With r2SCAN, we obtain for Li2RhPtGa4 (space group R-3m) (+2% biaxial strain in the (0001) plane, other dimensions held) a D(E) averaged from about 0.2 eV below to about 0.2 eV above EF of 0.330 states/eV per atom, a strain energy of 8.950 meV/atom and an average in-plane stress (tensile positive) of 4.860 GPa.
Calculations on monoclinic Ti₂Se₃S (space group Cm, No. 8) with LDA yield a D(E) averaged from about 0.2 eV below to about 0.2 eV above EF of 0.259 states/eV per atom.
With r2SCAN, we obtain for orthorhombic W₂Ta₂CN₃ (space group Imm2, No. 44) a D(E) averaged from about 0.2 eV below to about 0.2 eV above EF of 0.247 states/eV per atom.
Calculations on rock-salt TiC (space group Fm-3m, No. 225) with optB88-vdW yield a D(E) averaged from about 0.2 eV below to about 0.2 eV above EF of 0.148 states/eV per atom.
With PBEsol, we obtain for orthorhombic TiPbCSn (space group Pmm2, No. 25) (in the TiMoCSn lattice) a D(E) averaged from about 0.2 eV below to about 0.2 eV above EF of 0.765 states/eV per atom, a spin polarization P close to the Fermi level of -14.80 % and a largest on-site spin moment of 0.706 Bohr magnetons.
With PBE+SOC, we obtain for cubic Ca₃Ba (space group Fm-3m, No. 225) (remark: doubtful) a D(E) averaged from about 0.2 eV below to about 0.2 eV above EF of 1.581 states/eV per atom and a Fermi velocity averaged over the Fermi surface of 2.150 10⁵ m/s.
Calculations on hexagonal MoZrS₄ (space group P-6m2, No. 187) (in the ZrMoSe₄ lattice) with r2SCAN (remark: doubtful) yield a D(E) averaged from about 0.2 eV below to about 0.2 eV above EF of 0.198 states/eV per atom.
Calculations on rock-salt TaC with PBE yield a D(E) averaged from about 0.2 eV below to about 0.2 eV above EF of 0.308 states/eV per atom, a Fermi velocity averaged over the Fermi surface of 9.820 10⁵ m/s, a direction-averaged ωp of 8.284 eV and an orientationally averaged ρλ figure of merit of 6.971 10⁻¹⁶ Ω m². In the lab, it shows a plasma energy of 7.9 eV (fit to optical phase data).
With LDA, we obtain for orthorhombic W₃V₂Nb (space group Cmmm, No. 65) (remark: doubtful: the k-mesh, or the interpolation on it, may be too coarse) a D(E) averaged from about 0.2 eV below to about 0.2 eV above EF of 0.744 states/eV per atom.
Calculations on hexagonal ReMoS₄ (space group P-6m2, No. 187) with r2SCAN yield a D(E) averaged from about 0.2 eV below to about 0.2 eV above EF of 0.382 states/eV per atom, a spin polarization P close to the Fermi level of 65.69 % and a largest on-site spin moment of 0.813 Bohr magnetons.
Calculations on Li2AgHF2 (space group P-3m1) (-2.25% biaxial strain in the (0001) plane) with PBEsol yield a D(E) averaged from about 0.2 eV below to about 0.2 eV above EF of 0.092 states/eV per atom, a strain energy of 4.125 meV/atom and an average in-plane stress (tensile positive) of -3.096 GPa.
With PBE+D3(BJ), we obtain for hexagonal close-packed Zn ([0001] axis strained by +2%, remaining dimensions unchanged) a D(E) averaged from about 0.2 eV below to about 0.2 eV above EF of 0.188 states/eV per atom and a σ (uniaxial, tension positive) of 2.973 GPa.
Calculations on Ni3Zn3GaPb (space group Amm2) with PBEsol yield a D(E) averaged from about 0.2 eV below to about 0.2 eV above EF of 0.487 states/eV per atom.
With LDA, we obtain for monoclinic NiMnAs₂S₆ (space group C2, No. 5) (in the MnNiP₂S₆ lattice) a D(E) averaged from about 0.2 eV below to about 0.2 eV above EF of 0.483 states/eV per atom, a spin polarization P close to the Fermi level of -65.66 % and a largest on-site spin moment of 1.349 Bohr magnetons.
With PBE, we obtain for trigonal Sn₃Ge₃Si₂ (space group P3m1, No. 156) (under biaxial strain of +1% in the (11-20) plane) a D(E) averaged from about 0.2 eV below to about 0.2 eV above EF of 0.067 states/eV per atom.
With LDA, we obtain for hexagonal Pb₄CuP₃ (space group P-6m2, No. 187) (at 1 gigapascals) a D(E) averaged from about 0.2 eV below to about 0.2 eV above EF of 0.604 states/eV per atom.